Calculated properties

At the PET-OMat-S (machine-learned potential) level, antifluorite Li2Se in Fm-3m shows a mean lattice thermal conductivity at 300 K of 8.640 W/(m K) and a mean lattice thermal conductivity at 300 K with a single isotope of each element of 9.260 W/(m K). According to PET-OMat-S (machine-learned potential), wurtzite CdS in P63mc has a mean lattice thermal conductivity at 300 K of 14.89 W/(m K), a lattice thermal conductivity across the c axis at 300 K of 14.51 W/(m K), a lattice thermal conductivity along the c axis at 300 K of 15.66 W/(m K) and a mean lattice thermal conductivity at 300 K with a single isotope of each element of 15.60 W/(m K). Experiment gives it a thermal conductivity of 15.9 W/(m K) (287 K), a thermal conductivity of 14 W/(m K) (greenockite, in the basal plane) and a thermal conductivity of 0.2 W/(cm K) (wurtzite, along c). At the PET-OMAD-S (machine-learned potential) level, cubic SrF2 in Fm-3m (-0.75% biaxial strain in the (110) plane) shows a mean lattice thermal conductivity at 300 K of 8.336 W/(m K) and a mean lattice thermal conductivity at 300 K with a single isotope of each element of 8.348 W/(m K). Experimentally, unstrained SrF2 (Fm-3m) has a thermal conductivity of 9.035 W/(m K) (300 K). At the PET-OMAD-S+D3(BJ) (machine-learned potential) level, wurtzite GeC in P6$_{3}$mc shows a mean lattice thermal conductivity at 300 K of 261.9 W/(m K), a lattice thermal conductivity across the c axis at 300 K of 271.9 W/(m K), a lattice thermal conductivity along the c axis at 300 K of 241.9 W/(m K) and a mean lattice thermal conductivity at 300 K with a single isotope of each element of 912.7 W/(m K). At the PET-MAD-S 1.6 (machine-learned potential) level, cubic BP (at 8 GPa) shows a mean lattice thermal conductivity at 300 K of 566.2 W/(m K) and a mean lattice thermal conductivity at 300 K with a single isotope of each element of 632.4 W/(m K). In experiments on BP (F-43m) at ambient pressure, the thermal conductivity is 350 W/(m K) (300 K). According to PET-OMat-S (machine-learned potential), β-cristobalite SiO$_{2}$ in I$\bar{4}$2d (at 2 GPa) has a mean lattice thermal conductivity at 300 K of 19.85 W/(m K), a lattice thermal conductivity across the c axis at 300 K of 20.99 W/(m K), a lattice thermal conductivity along the c axis at 300 K of 17.57 W/(m K) and a mean lattice thermal conductivity at 300 K with a single isotope of each element of 19.90 W/(m K). In experiments on SiO2 (amorphous, fused silica) at ambient pressure, the thermal conductivity is 1.4 W/(m K) (bulk). In experiments on SiO2 (quartz, P3121) at ambient pressure, the thermal conductivity is 0.0621 W/(cm K) (single crystal, in the basal plane, 300 K, recommended values, high purity) and the thermal conductivity is 11.6 W/(m K) (single crystal, along c, 273 K). According to PET-OMat-S (machine-learned potential), α-Li$_{2}$O (-1.2% biaxial strain in the (111) plane) has a mean lattice thermal conductivity at 300 K of 21.08 W/(m K), a lattice thermal conductivity across the c axis at 300 K of 21.59 W/(m K), a lattice thermal conductivity along the c axis at 300 K of 20.05 W/(m K) and a mean lattice thermal conductivity at 300 K with a single isotope of each element of 21.81 W/(m K). At the PET-OMat-S (machine-learned potential) level, rock-salt CaSe in Fm$\bar{3}$m (+2% biaxial strain in the (001) plane) shows a mean lattice thermal conductivity at 300 K of 9.502 W/(m K), a lattice thermal conductivity across the c axis at 300 K of 8.532 W/(m K), a lattice thermal conductivity along the c axis at 300 K of 11.44 W/(m K) and a mean lattice thermal conductivity at 300 K with a single isotope of each element of 10.16 W/(m K).